DFT results

Within GGA-PBE, PtCu [P4/mmm] (1/1 superlattice) is found to have a volume of 13.9 Å³ per atom.
Y4SbBi3 [Pm-3m] was studied in PET-OMAD-S+D3(BJ) (machine-learned potential), where its volume equals 28.6 Å³ per atom.
Within GGA-PBEsol, ordered AlSb0.5As0.5 [P-4m2] (1/1 superlattice) is found to have a volume of 26.7 Å³ per atom.
YGe2 [P6/mmm] was studied in r²SCAN, where its volume equals 21.5 Å³ per atom.
Within GGA-PBE, SnRbCsCl6 [R-3m] (2/2 superlattice) is found to have a volume of 33.1 Å³ per atom.
Within GGA-PBE, La2Y2SbBi3 [Pmm2] (2/2 superlattice) is found to have a volume of 33.8 Å³ per atom.
hexagonal lanthanum(III) oxide was studied in MACE-MPA-0 (machine-learned potential), where its volume equals 16.5 Å³ per atom. Measurements on La2O3 (Ia-3) find a volume of 18.62 Å³/atom (diffraction).
Within GGA-PBEsol, AlIn2NSb2 [I-4m2] is found to have a volume of 25.2 Å³ per atom.
cubic barium zirconium oxide was studied in r²SCAN, where its volume equals 14.9 Å³ per atom. In experiments on it, the volume is 14.73 Å³/atom (diffraction).
Within GGA-PBEsol, ordered Y3Al0.5Ga0.5C [Fm-3m] (1/1 superlattice) is found to have a volume of 22.4 Å³ per atom.
Al4NiRhRu2 [Pmm2] was studied in PET-OMat-S (machine-learned potential), where its volume equals 13.2 Å³ per atom.
ordered Al0.5In0.25Ga0.25P0.5As0.5 [R3m] (2/2 superlattice) was studied in SevenNet-l3i5 (machine-learned potential), where its volume equals 23.5 Å³ per atom.
Within SevenNet-l3i5 (machine-learned potential), NbTaScLaO8 [Cm] (1/1 superlattice) is found to have a volume of 14.0 Å³ per atom.
Within LDA, SnTiSr2O6 [P4/mmm] is found to have a volume of 12.4 Å³ per atom.
Zr2SO [P-6m2] was studied in MACE-MPA-0+D3(BJ) (machine-learned potential), where its volume equals 15.5 Å³ per atom.
Within PET-OMat-S (machine-learned potential), Fe6NiPt [P4/mmm] (1 + 1 superlattice) (remark: doubtful: it relaxed to a cell whose proportions differ from the given one's by over 8%) is found to have a volume of 12.3 Å³ per atom.
Mg6SSe5 [Cm] was studied in PET-OMat-S (machine-learned potential), where its volume equals 26.3 Å³ per atom.
ReScSr2O6 [Fm-3m] was studied in GGA-PBEsol, where its volume equals 12.7 Å³ per atom.
Within GGA-PBE, cubic caesium tin bromide [Pm-3m] is found to have a volume of 40.7 Å³ per atom.
Within GGA-PBE, chalcopyrite magnesium germanium diarsenide is found to have a volume of 25.9 Å³ per atom.
CsSnIClBr [Pmmm] (1 + 1 superlattice) was studied in r²SCAN, where its volume equals 41.0 Å³ per atom.
Within r²SCAN, ordered PtGe0.5Si0.5 [Pmc21] is found to have a volume of 15.8 Å³ per atom.
ordered In0.75Ga0.25Te0.5S0.5 [P3m1] was studied in PBE+D3(BJ), where its volume equals 29.2 Å³ per atom.
Within GGA-PBEsol, ordered Sn0.5Ge0.5Se0.5S0.5 [Pm] (1/1 superlattice) (remark: doubtful) is found to have a volume of 23.2 Å³ per atom.
Within PBE+D3(BJ), ordered W0.5Mo0.5SeTe [P3m1] is found to have a volume of 21.9 Å³ per atom.
CuGaSeS [I212121] (3 + 3 superlattice) was studied in GGA-PBE, where its volume equals 20.9 Å³ per atom.
tungsten sulfide selenide [P3m1] (3/3 superlattice) was studied in PET-OMat-S+D3(BJ) (machine-learned potential), where its volume equals 18.7 Å³ per atom.
Within revTPSS, Li2BiSbS4 [Pmma] (2 + 2 superlattice) is found to have a volume of 20.6 Å³ per atom.
GaAlNP [Pm] (1/1 superlattice) was studied in MACE-MPA-0 (machine-learned potential), where its volume equals 15.6 Å³ per atom.
FeNiB2 [Amm2] was studied in GGA-PBE (remark: doubtful), where its volume equals 8.0 Å³ per atom.
Within LDA, alpha-elemental chromium is found to have a volume of 10.9 Å³ per atom. Measurements on it find a volume of 11.99 Å³/atom (diffraction).
Within r2SCAN+D3(BJ), orthorhombic silicon(IV) sulfide [Ibam] is found to have a volume of 24.1 Å³ per atom. Measurements on it find a volume of 24.65 Å³/atom (diffraction).